Calculated properties

crystal  space group  system  method  remark  volume [Å³ per atom]  observed
C10H8N2  P21/c, #14  -  PET-MAD-S 1.6+D3(BJ) (machine-learned potential)  -  10.2  volume = 10.67 Å³/atom (100 K, diffraction)
Au6Sn2Bi3Sb  Amm2, #38  -  HSE06 hybrid DFT  -  24.5  -
rhombohedral Se  R-3  at 3 GPa  rev-vdW-DF2  -  23.1  Se (R-3) at ambient pressure: volume = 27.51 Å³/atom (diffraction)
MgLa2ZrO6  R-3  -  HSE06 hybrid DFT  -  13.1  -
TaCu5  P-62m, #189  uniaxial [0001] strain of +2%  ADP (force field)  doubtful: it relaxed to a cell whose proportions differ from the given one's by over 8%  14.0  -
W2Mo3Ni  Cm, #8  -  r2SCAN meta-GGA  -  15.1  -
Pb2HgS2Cl2  C2/m, #12  (001) in-plane biaxial strain of +3%  SevenNet-l3i5 (machine-learned potential)  -  34.1  -
Sc6Fe3Zn3BC2  C2/m, #12  -  r2SCAN meta-GGA  -  15.3  -
Sn3Si2  R3m  +1.6% uniaxial strain along [11-20]  PET-OMAD-S (machine-learned potential)  -  28.5  -
AgSbTe2  R-3m  -  OFR2  -  27.2  AgSbTe2 (P4/mmm): volume = 27.91 Å³/atom (293 K, diffraction)
Mg2MnWO6  P21/c  spins alternating (001) planes  r2SCAN meta-GGA  -  10.6  -
BaMgNi5P2  P4/mmm, #123  uniaxial [110] strain of +0.5%  PET-MAD-S 1.6 (machine-learned potential)  -  15.6  -